First-principles data

PBEsol gives Co2 Sn1 Zn1 (space group P4/mmm) (spin-restricted) a mean atomic volume of 13.0 Å3/atom.

GFN1-xTB (tight binding) gives C7 Si5 (space group C2) a Debye temperature derived from elastic moduli of 1023 K.

r2SCAN+rVV10 predicts that L12-ordered Fe₃Pt (remark: doubtful) has a mean carrier speed at the Fermi energy of 2.981 10⁵ m/s.

r2SCAN predicts that Ge3Si (space group R3m) (-3% biaxial strain in the (10-10) plane) has a lowest ω_opt(Γ) (< 0 if imaginary) of 63.42 1/cm.

Stillinger-Weber (force field) predicts that Hg2 Te3 Zn1 (space group Imm2) (+1% strain applied along the [010] axis) has a mean atomic volume of 31.9 Å3/atom.

rev-vdW-DF2 predicts that Ga2 Li1 Pd1 (space group Fm3̄m) (pressurized to 5 GPa) has a single-crystal elastic constant C44 of 73.87 GPa and a Poisson's ratio νH in the Hill approximation of 0.367.

LDA gives Br1 Cs2 P1 Rb2 (space group R3̄m) (at the lattice parameters of Rb₂Cs₂PCl) a single-crystal elastic constant C33 of 15.67 GPa, a single-crystal elastic constant C44 of 4.52 GPa, a Poisson's ratio νH in the Hill approximation of 0.365, a polycrystalline longitudinal sound velocity of 2.487 km/s, an isotropic aggregate VS of 1.148 km/s and a Debye temperature derived from elastic moduli of 111.2 K.

r2SCAN predicts that Heusler LiNi₂Sn (biaxial ε∥ = -1%, (110) plane) has a mean atomic volume of 13.0 Å3/atom. Measurements on unstrained LiNi2Sn (Fm-3m) find a volume of 13.25 Å³/atom (diffraction).

HSE06@PBE gives Ge1 In2 O7 Si1 (space group Cm) (biaxial ε∥ = -1.5%, (001) plane) a computed direct band gap of 4.409 eV.

HSE06@PBE predicts that Mg1 N2 Si1 (space group R3m) (biaxial ε∥ = +1.5%, (0001) plane) has a computed direct band gap of 2.660 eV. Experimentally, Mg1 N2 Si1 (Pna21) has a smallest direct gap of 6.35 eV (film, optical transmittance).

GFN1-xTB (tight binding) gives Mo1 Se4 W1 (space group Pmmn) ([001] axis strained by -4.5%, remaining dimensions unchanged) an energy relative to the unstrained structure of 20.79 meV per atom and an axial stress under uniaxial loading (tensile positive) of -8.144 GPa.

PBE predicts that Cs2 Ge1 I6 Sn1 (space group P4/m) (-1% strain applied along the [001] axis) has a mean atomic volume of 46.0 Å3/atom.